crystal; space group; system; measured; method; calculated band gap [eV]
zinc-blende AlP; -; +1% biaxial strain parallel to (001); unstrained AlP (F-43m): band gap 2.45 eV (300 K, indirect absorption edge); PBE0; 2.95
zinc-blende ZnSe; No. 216; -; band gap 2.7 eV (zincblende, 298 K); PBE0@PBE; 3.11
hexagonal La2O3; No. 164; -; band gap 6.0 eV (indirect, approximate); PBE0@PBE; 6.47
ordered Sn0.25Si0.75; No. 115; -; -; DFT-HSE06; 0.79